Calculated properties

1. SrYFe2O5 (space group P4/mmm): r2SCAN V/N 12.2 Å^3/atom
2. MgHfFe₄ (space group F4̄3m): r2SCAN V/N 14.2 Å^3/atom
3. Ce3Ti2N6 (space group I4/mmm): r2SCAN V/N 13.6 Å^3/atom
4. β-NaMnO₂: HSE06 V/N 10.8 Å^3/atom [expt.: volume 10.84 Å³/atom (diffraction)]